Simulation summary

B$_{6}$N$_{3}$As$_{2}$P (P31m), (10$\bar{1}$0)-oriented surface, 13.4 Å film by HSE → ionization energy 4.54 eV
ordered Mg$_{0.25}$Zn$_{0.75}$O (Amm2), (010)-oriented surface, 11.9 Å film by PW91 (remark: doubtful: the gap is so narrow that the bands may be crossed or inverted) → theoretical energy band gap 0.09 eV [experiment: Mg0.25Zn0.75O (alloy, wurtzite, P63mc): band gap 3.8 eV (film, 300 K, optical absorption)]
Pb$_{2}$SnS$_{2}$Te (P3m1), (11$\bar{2}$0)-oriented surface, 8.7 Å film by HSE03 → theoretical energy band gap 1.32 eV
MnSiN2 (Pna21), Ga substituting for Si, 1 in 8 by GGA-PBEsol (remark: doubtful: it includes the strain energy of another functional's geometry) → substitutional energy 2.38 eV
Si$_{7}$C (R3), substitutional arsenic impurity at the carbon site (AsC), 1 in 4 by PET-OMat-S (machine-learned potential) → substitutional energy -1.04 eV
Ba$_{2}$CdAs$_{2}$ (Cmc2$_{1}$), (100)-oriented surface, 4.6 Å film by HSE06@PBE → ionization energy 2.97 eV
WSTe (P-6m2), neutral W vacancy (next to 6 Te), 36-atom cell, from the pure elements by r2SCAN+rVV10 → formation energy 2.44 eV
Nb$_{3}$CN$_{2}$ (P$\bar{6}$m2), substitutional tungsten impurity at the niobium site (WNb) (next to 3 C and 3 N), 1 in 12 by GGA-PBEsol → cell parameter a 2.954 Å, c lattice constant 8.540 Å, ⟨d⟩ from the doped site to its 6 NNs 2.201 Å, ΔV/V (per-atom volumes) -0.694 %
Ag$_{3}$Cu$_{3}$Sn$_{2}$ (Pm), neutral tin antisite on the silver site (SnAg) (site 1 of 3), 32-atom cell by GGA-PBEsol → density of electronic states g(E) within roughly 0.4 eV on either side of the Fermi level 0.250 states/eV per atom
Bi$_{3}$Se$_{4}$ (R$\bar{3}$m), isolated sheet, 2 layers by LDA → density of electronic states g(E) within roughly 0.2 eV on either side of the Fermi level 0.360 states/eV per atom
GeSiN$_{2}$O (Cm), (010)-oriented surface, 6.0 Å film by GGA-PBE → theoretical minimum direct band gap 1.739 eV
AuCuSn$_{2}$ (P$\bar{6}$m2), neutral copper antisite on the tin site (CuSn) (next to 3 Au and 3 Cu), 32-atom cell by GGA-PBE → average displacement of first-nearest-neighbor atoms away from the defect site -0.087 Å, maximum atomic displacement in the host lattice 0.131 Å
In$_{2}$Ga$_{2}$SSe$_{3}$ (P3m1) by HSE → theoretical widest gap in the density of states around E$_{F}$ 1.444 eV, theoretical energy of the lowest unoccupied state relative to the highest occupied state 1.444 eV
ordered Pt$_{2}$Ge$_{0.5}$Si$_{0.5}$ (C2/m), neutral vacancy on the silicon sublattice (VSi), 24-atom cell by r²SCAN → average displacement of first-nearest-neighbor atoms away from the defect site -0.037 Å, maximum atomic displacement in the host lattice 0.053 Å
HfSiC2 (R3m), (11-20) surface, 9.9 Å film by r²SCAN → electron affinity (EA) 2.77 eV
Ta$_{2}$W$_{2}$GeSi$_{7}$ (Cm), neutral nitrogen interstitial defect ($\mathrm{N_{i}}$), 36-atom cell by GGA-PBEsol → density of electronic states g(E) within roughly 0.4 eV on either side of the Fermi level 0.256 states/eV per atom
Sb$_{2}$Te$_{3}$, substitutional bromine impurity at the tellurium site (BrTe) (3-fold site) in a sheet, 1 in 21 by PBE+D3 → theoretical widest gap in the density of states around E$_{F}$ 0.582 eV, theoretical energy of the lowest unoccupied state relative to the highest occupied state 0.000 eV
CaF$_{2}$ (Fm$\bar{3}$m), substitutional silicon impurity at the calcium site (SiCa), 1 in 8 by GGA-PBE → cell parameter a 5.552 Å, ⟨d⟩ from the doped site to its 8 NNs 2.469 Å, ΔV/V (per-atom volumes) 2.336 %
NbFeCoSi (F$\bar{4}$3m) by GGA-PBEsol → density of electronic states g(E) within roughly 0.2 eV on either side of the Fermi level 0.320 states/eV per atom, average Fermi velocity 2.607 10⁵ m/s, spin polarization near the Fermi level 85.00 %, largest single-site spin moment (m$_{max}$) 1.112 Bohr magnetons, VRH shear modulus G 78.81 GPa, Young's modulus E in the Hill approximation 212.9 GPa
SeS$_{3}$ (Im$\bar{3}$m) by GGA-PBEsol → E$_{form}$ 0.34 eV/atom
WHfO4 (Pmmm) by r²SCAN → density of electronic states g(E) within roughly 0.4 eV on either side of the Fermi level 0.482 states/eV per atom
cubic spinel ZnIn$_{2}$O$_{4}$ by MACE-MPA-0 (machine-learned potential) → bulk modulus B$_{0}$ 135 GPa
InP (P4/nmm) by LDA (VWN) (remark: doubtful) → electronic DOS g(E$_{F}$) 0.256 states/eV per atom
stishovite (SiO2) (P42/mnm), (100) surface, 14.7 Å film by LAK → electron affinity (EA) 3.60 eV [experiment: SiO2 (amorphous): electron affinity 0.9 eV (298 K)]